Calculated properties

| crystal | space group | system | functional | magnetic moment [μB/atom] | measured |
|---|---|---|---|---|---|
| FePdNiPt | #123 | - | WC | 1.13 | - |
| ZrMoMn2Ru4 | R-3m | +0.75% biaxial strain in the (0001) plane | PBEsol | 1.00 | - |
| CdMnBi2 | P4/nmm | - | PBEsol | 0.00 | - |
| PtFe | #141 | - | r2SCAN | 1.76 | PtFe (P4/mmm): saturation moment per atom 1.7 μB (magnetization) |
| Mn6IrCoN2 | #225 | - | PW91 | 1.30 | - |
| Co3Ag | P-6m2 | - | PBEsol | 1.21 | - |
| TiFe2Co2Ni7 | P-4m2 | - | vdW-DF-cx | 0.90 | - |
| MgMnO3 | #140 | - | RPBE | 0.00 | - |